Computed values

Experimentally, InP (F-43m) has a highest zone-centre phonon of 304 cm⁻¹ (at room temperature, by Raman scattering, on a single crystal). rock-salt InP (Fm-3m) was studied in DFT (r2SCAN) (remark: without LO-TO splitting), where its ω$_{max}$(Γ) equals 155 cm-1. HfZrN$_2$ (P$\bar{6}$m2, no. 187) was studied in DFT-PBEsol, where its density of states N(E) averaged over approximately E$_F$ ± 0.2 eV equals 0.260 states/eV per atom. VTaWC$_3$ (P3m1, no. 156) was studied in DFT-PBEsol, where its E$_{form}$ equals -0.33 eV atom⁻¹. Within DFT-PBEsol, Al$_3$GaO$_6$ (R$\bar{3}$, no. 148) (R$\bar{3}$ ordering, 29% unlike pairs) is found to have a volumetric mass density of 4.620 g/cm³, an average nearest-neighbor distance of 1.870 Å, an a-axis lattice constant of 4.832 Å and a unit-cell edge length c of 26.30 Å.